In the lab, Fe2AlB2 (Cmmm) shows a band gap of 0 eV (metallic, no gap).
Q: What does DFT (r2SCAN) give for Fe₂AlB₂ MAB phase?
A: The calculated electronic band gap is 0.00 eV.